First-principles data

With PBEsol, we obtain for Ni7PtSn8 (P-3m1) (-2.25% uniaxial strain along [1-100]) a theoretical bandgap energy of 0.00 eV. Calculations on CdSiO3 (Pnma) with PBEsol yield a theoretical bandgap energy of 2.58 eV. In the lab, CdSiO3 (P21/c) shows a band gap of 5.1 eV (powder, 10 K, synchrotron UV-VUV luminescence excitation edge). Calculations on MoPtTe4 (C2/m) with LDA yield a theoretical bandgap energy of 0.00 eV. With HSE06, we obtain for Ru5Pt4 (I4/mmm) (+3% uniaxial strain along [110]) a theoretical bandgap energy of 0.00 eV. With PBEsol+DMFT, we obtain for Fe2Si (P-3m1) (-0.5% biaxial strain in the (0001) plane) a theoretical bandgap energy of 0.00 eV. With HSE06, we obtain for CuSnTe3Tl (P21/m) (remark: doubtful) a theoretical bandgap energy of 0.28 eV. With GAM, we obtain for GaAl3P4 (Pmm2) (+0.75% biaxial strain in the (100) plane) a theoretical bandgap energy of 2.14 eV. Calculations on scheelite SrWO4 (I41/a) (+4.5% shear strain between [001] and [100]) with mBJ yield a theoretical bandgap energy of 5.39 eV. Calculations on Li3YAs2 (P-3m1) (on the lattice of Li3AcAs2) with HSE12 yield a theoretical bandgap energy of 1.14 eV. Calculations on Mo2Nb2CN (P3m1) with OFR2 yield a theoretical bandgap energy of 0.00 eV. Calculations on Cd5S2Se3 (I4/mmm) with M11-L yield a theoretical bandgap energy of 1.09 eV. With r2SCAN, we obtain for Fe2CoAl2Ga2 (Fmmm) (-4.5% biaxial strain in the (001) plane) a theoretical bandgap energy of 0.00 eV. With HSE06, we obtain for IrCo2Cu2Al (Imm2) (at 6 GPa) a theoretical bandgap energy of 0.00 eV. Calculations on MgSe2Te4Zn5 (P3m1) with HSE06 yield a theoretical bandgap energy of 1.66 eV. Calculations on SeZn (R-3m) with HSE06+D3 yield a theoretical bandgap energy of 2.71 eV. Experimentally, SeZn (F-43m) has a band gap of 2.8 eV (0 K). Calculations on C4H5N3O5 (P-1) with r2SCAN0 yield a theoretical bandgap energy of 4.52 eV. Calculations on BiNaO6RuSb (R3) (-1.2% biaxial strain in the (0001) plane) with HSE06 yield a theoretical bandgap energy of 0.00 eV. With LDA, we obtain for I6NaTa (C2/m) (+2% biaxial strain in the (010) plane, other dimensions held) a theoretical bandgap energy of 0.97 eV. With vdW-DF-cx, we obtain for AgIr2PtW4 (Pmm2) (+1% biaxial strain in the (001) plane, other dimensions held) a theoretical bandgap energy of 0.00 eV. With PBEsol+DMFT, we obtain for 1T-PdSe2 (+1.2% uniaxial strain along [0001]) a theoretical bandgap energy of 0.00 eV. Measurements on unstrained PdSe2 (Pbca) find a band gap of 0.4 eV (powder, resistivity). With PBEsol+SOC, we obtain for cubic Laves phase NpOs2 a theoretical bandgap energy of 0.00 eV. When it is measured, the band gap is 0 eV (a metal, no gap). Calculations on C12H8N2O4 (P-1) with rVV10 yield a theoretical bandgap energy of 2.11 eV. With HSE06, we obtain for B20-type GeMn (+2% biaxial strain in the (111) plane, other dimensions held) a theoretical bandgap energy of 0.00 eV. When unstrained GeMn (P213) is measured, the band gap is 0 eV (a metal, no gap). Calculations on HfPbS3 (R-3) (+1.5% shear strain between [11-20] and [0001]) with HSE06 yield a theoretical bandgap energy of 1.83 eV.